First-principles data

When MoPTi (Pmn2₁, No. 31) is calculated with GGA-PBEsol, the mean atomic volume is 14.0 Å^3/atom.
When barium chloride (BaCl₂) (Pnma, No. 62) (biaxial ε∥ = -2.4%, (001) plane) is calculated with GGA-PBEsol, the mean atomic volume is 27.4 Å^3/atom. In experiments on unstrained BaCl2 (Pnma), the volume is 29.24 Å³/atom (diffraction).
We ran PET-OMAD-S (machine-learned potential) on CNTaTi (R3m, No. 160) and found that its mean atomic volume is 10.2 Å^3/atom.
We ran rev-vdW-DF2 on Pb2Sb2O5 (P-3m1) and found that its mean atomic volume is 16.6 Å^3/atom.